First-principles data

Calculations on FeMn4 (space group I4/m) with DFT (LDA) (remark: not the ground state; doubtful) yield a density of electronic states g(E) within roughly 0.2 eV on either side of the Fermi level of 1.496 states/eV per atom. With hybrid DFT (HSE06), we obtain for AlGaTi2 (space group Fm-3m) a minimum optical phonon frequency ω_min at the Γ point (imaginary modes negative) of 201.3 cm^-1. With WC, we obtain for Ag2CaCd2 (space group I4/mmm) (in the CaAu2Ag2 lattice) a density of electronic states g(E) within roughly 0.2 eV on either side of the Fermi level of 0.461 states/eV per atom. With DFT (LDA), we obtain for In4GaAs2P3 (space group R3m) a volume of 24.9 A^3/atom. Calculations on AuIn2Pd (space group P-3m1) ((0001) plane strained biaxially by +3%) with DFT-PBEsol yield a density of electronic states g(E) within roughly 0.2 eV on either side of the Fermi level of 0.411 states/eV per atom, a mean Fermi velocity ⟨vF⟩ of 9.461 10⁵ m/s, an elastic strain energy of 16.73 meV per atom and an average in-plane stress (tensile positive) of 4.180 GPa. In experiments on Mn3Si (Fm-3m), the volume is 11.67 Å³/atom (diffraction). Calculations on Mn3Si (space group Pm-3n) with DFT (r2SCAN) (remark: doubtful) yield a volume of 11.3 A^3/atom. With DFT (r2SCAN), we obtain for AgLaPt (space group P4/nmm) a theoretical band-gap energy of 0.00 eV. With WC, we obtain for AgCuGe2La (space group I-4m2) a theoretical band-gap energy of 0.00 eV. Calculations on Hf2Sc9Zr (space group Immm) (-1.5% axial strain in the [010] direction) with HSEsol yield a density of electronic states g(E) within roughly 0.4 eV on either side of the Fermi level of 1.194 states/eV per atom, an elastic strain energy of 0.677 meV per atom and a uniaxial stress (tension positive) of -0.670 GPa. With DFT-PBEsol, we obtain for AsGa2InSb2 (space group P3m1) ((10-10) plane strained biaxially by -4.5%) a density of electronic states g(E) within roughly 0.2 eV on either side of the Fermi level of 0.088 states/eV per atom, an elastic strain energy of 37.19 meV per atom and an average in-plane stress (tensile positive) of -4.658 GPa. With DFT (r2SCAN), we obtain for B2C2Nb3Ta (space group Cm) a mean nearest-neighbour (NN) distance of boron for a coordination number of 2 of 1.844 Å and a mean nearest-neighbour (NN) distance of carbon for a coordination number of 2 of 1.844 Å. With hybrid DFT (HSE06), we obtain for BaPt2Cd (space group R-3m) a density of electronic states g(E) within roughly 0.2 eV on either side of the Fermi level of 0.347 states/eV per atom, a mean Fermi velocity ⟨vF⟩ of 8.372 10⁵ m/s, a Hill-averaged shear modulus GH of 25.30 GPa, a Hill-averaged Young's modulus of 66.29 GPa, an elastic stiffness c11 of 140.9 GPa and an elastic stiffness c12 of 59.13 GPa. With HISS, we obtain for GeMoSi (space group P3_212) (pressure: 3 GPa) a theoretical minimum direct energy gap of 1.195 eV. With SCAN, we obtain for RaCd2Bi2 (space group P-3m1) a density of electronic states g(E) within roughly 0.2 eV on either side of the Fermi level of 0.075 states/eV per atom. Calculations on BeCu2SiS4 (space group I-42m) (+3% biaxial strain in the (100) plane, other dimensions held) with PET-MAD-S 1.6 (machine-learned potential) yield an elastic strain energy of 17.28 meV per atom and an average in-plane stress (tensile positive) of 5.219 GPa. Calculations on NiRhSi4 (space group R-3m) with OFR2 yield a formation energy from the elements of -0.42 eV/atom.